Simulation summary

crystal, symmetry, system, experiment, functional, remark, total magnetic moment per atom [Bohr magnetons per atom]
VMnFeGa, F-43m, "+3.6% uniaxial strain along [111], other dimensions held", "unstrained VMnFeGa (alloy, disordered L2_1-type Heusler, Fe/Mn mixed 50:50, Fm-3m): saturation moment per atom = 0.23 μB (5 K, isothermal magnetization)", MS-B86bl, doubtful, 0.2
FePtO3, R-3, -, -, MS-PBEl, not the ground state, 0.0
B2 CoFe, Pm-3m, -, "saturation moment per atom = 2.35 μB (CsCl type (B2), atomically ordered)", PBEsol, -, 2.2
Cu₃BiO₄, I-42m, -, -, r²SCAN, -, 0.1
CoAu₄Cu₃, Pmmm, -, -, HISS, doubtful: it relaxed to a cell whose proportions differ from the given one's by over 8%, 0.3
Fe3Co3Ni2, P4mm, -, -, PBEsol, -, 1.8
CoAu₆Al, P4/mmm, -, -, r²SCAN, not the ground state, 0.0
Ni2Co5Cu, Cmmm, on the lattice of Pt2Co5Cu, -, LDA, -, 1.2
Fe₃In, Pm-3n, -, -, PBEsol, -, 1.8
In2PbFeCl6, R-3, -, -, HSE06, -, 0.4
Ti₈Co₇Ir, I4/mmm, pressure: 16 GPa, -, PBEsol, -, 0.2
Fe₃Al₂Si, P-3m1, -, -, r²SCAN, "doubtful: the cells may be in different spin or electronic states, so their differences needn't come from the stated change", 0.2
W₅Ta₄Co, P4/mmm, in the Nb₅Ta₄Co lattice, -, SOGGA11, -, 0.2
Ba4NiSbO8, Cmmm, -, -, PBEsol, -, 0.1
MnC₁₈N₅H₁₆O₄, P-1, +3% axial strain in the [001] direction, -, LDA+U, -, 0.1
MnCo2Al2Ga2, P-4m2, -, -, TASK, -, 0.5
cubic perovskite TlNiF3, Pm-3m, -2% biaxial strain in the (110) plane, "unstrained TlNiF3 (6H, P63/mmc): saturation moment per atom = 0.084 μB (77 K)", r²SCAN, -, 0.0
MnS₆F₂, C2/m, -2.4% (010) biaxial strain, -, HSE06, -, 0.6
RhCo₃Ni₂Ga₆, I4/mmm, in the RhCo₃Ni₂Al₆ lattice, -, HSE06, doubtful, 0.4
W₂Fe₃Sb, P6₃/mmc, -, -, r²SCAN, -, 1.3
WCo₄Rh₄, Cm, +1% (100) biaxial strain, -, PBEsol, -, 0.6
Li₁₄Mn₂O₉, P-3, +1% (0001) biaxial strain, -, SCAN+rVV10, -, 0.4
Hf4Fe4Cu2Rh2AlIn3, Fmm2, +1% biaxial strain in the (001) plane, -, vdW-DF2, doubtful, 0.1
CrO, P-62m, -, -, r²SCAN, not the ground state, 1.8